Calculated properties

hybrid DFT (HSE06) predicts that ordered Al₀.₅Ga₀.₅P₀.₂₅As₀.₅Sb₀.₂₅ in P1 has a computed band gap of 1.6 eV.

HSE12s gives the (11-20) surface of Zr4SnPN2 in P-6m2 (6.7 Å film) a computed band gap of 0.0 eV.

hybrid DFT (HSE06) gives the (010) surface of In4Sn5 in C2/m (9.6 Å film) a computed band gap of 0.0 eV.

r2SCANh gives SnGa₂Al₃La₃O₁₄ in P321 a computed band gap of 5.3 eV.

N12-SX gives the (11-20) surface plane of ordered Cs₀.₅Rb₀.₅YSe₂ in P-6m2 (slab thickness = 10.4 Å) a computed band gap of 2.8 eV.

hybrid DFT (HSE06) predicts that the (100) surface of VGeSb in P4/nmm (3.6 Å film) (remark: doubtful) has a computed band gap of 0.4 eV.

hybrid DFT (HSE06) gives the (10-10) surface of Pt3Pd in P63/mmc (9.4 Å film) a computed band gap of 0.0 eV.

hybrid DFT (HSE06) gives the (10-10) surface plane of InCu₅ in P-62m (slab thickness = 15.9 Å) a computed band gap of 0.0 eV.

hybrid DFT (HSE06) gives GaIn₂P₂As in Cm a computed band gap of 1.2 eV.

hybrid DFT (HSE06) gives the (100) surface plane of ordered Sn₀.₈Ge₀.₂Te in I4 (slab thickness = 14.7 Å) a computed band gap of 0.9 eV.

hybrid DFT (HSE06) gives VMoSe₂Te₂ in Pm a computed band gap of 0.0 eV.

DSH predicts that RbCsTeCl₄Br₂ in I-4m2 has a computed band gap of 4.4 eV.

DFT (LDA) predicts that the (110) surface plane of bismuth(III) fluoride in Cmcm (slab thickness = 13.7 Å) has a computed band gap of 4.6 eV.

DFT-PBEsol predicts that the (110) surface plane of Mo₃Nb₂Ta in Amm2 (slab thickness = 7.8 Å) has a computed band gap of 0.0 eV.

hybrid DFT (HSE06) gives the (11-20) surface plane of YMg₆Ca₂ in P6/mmm (slab thickness = 13.6 Å) a computed band gap of 0.0 eV.

HISS+SOC predicts that the (100) surface of zircon-type LuVO4 in I41/amd (10.5 Å film) has a computed band gap of 5.1 eV. Experimentally, bulk LuVO4 (I41/amd) has a band gap of 3.87 eV (luminescence excitation spectra).

hybrid DFT (HSE06) predicts that AuRb₃I₂ in I4/mmm has a computed band gap of 3.5 eV.

hybrid DFT (HSE06) gives the (10-10) surface plane of Zn₃Rh₂IrZr₃ in P-62m (slab thickness = 6.3 Å) a computed band gap of 0.0 eV.

HISS gives ZnCdMgSe₃ in Imm2 a computed band gap of 2.7 eV.

hybrid DFT (HSE06) predicts that SnHgLa₄AgMg in Pmmm has a computed band gap of 0.0 eV.

DFT (r2SCAN) gives the (001) surface of HfAg in P4/nmm (13.1 Å film) a computed band gap of 0.0 eV.

HISS+SOC predicts that the (010) surface plane of Al₂ZnBa₂ in Immm (slab thickness = 13.7 Å) has a computed band gap of 0.0 eV.

optB88-vdW predicts that VZr₂Hf₂Se₁₀ in C2/m has a computed band gap of 0.0 eV.

DFT (r2SCAN) gives the (100) surface plane of ordered Ta₀.₅Nb₁.₅C in Pmn2₁ (slab thickness = 4.6 Å) a computed band gap of 0.0 eV.

WC gives Sc₂AsTe in C2/m a computed band gap of 0.0 eV.

hybrid DFT (HSE06) gives the (110) surface plane of Pt₅Rh₄ in I4/mmm (slab thickness = 11.6 Å) a computed band gap of 0.0 eV.

hybrid DFT (HSE06) predicts that CuAg₉ in P4/mmm has a computed band gap of 0.0 eV.

hybrid DFT (HSE06) predicts that the (100) surface plane of AuNb₂ in P4/nmm (slab thickness = 8.4 Å) has a computed band gap of 0.0 eV.

DD-r2SCANH gives ordered Cs₀.₅K₀.₅InF₃ in R3 a computed band gap of 5.7 eV.

DFT (LDA) predicts that the (100) surface plane of cobalt distannide in I4/mcm (slab thickness = 12.6 Å) has a computed band gap of 0.0 eV.

HSEsol gives the (110) surface plane of Zn₄Pd₅Ta in P4/mmm (slab thickness = 8.0 Å) a computed band gap of 0.0 eV.

DFT (r2SCAN) predicts that the (001) surface plane of Ag₂Au₅Pd₂ in C2/m (slab thickness = 8.1 Å) has a computed band gap of 0.0 eV.